DFT results

At the G0W0@r2SCAN, plus r2SCAN's shift by spin-orbit coupling level, TlInP2Se6 [P-1, no. 2] (based on the r²SCAN-rVV10 crystal structure) shows a theoretical Eg (direct) of 2.55 eV.

According to PBEsol, InPS4 [I-4, no. 82] has a theoretical Eg (direct) of 2.39 eV. In experiments on InPS4 (I-4), the band gap is 3.44 eV.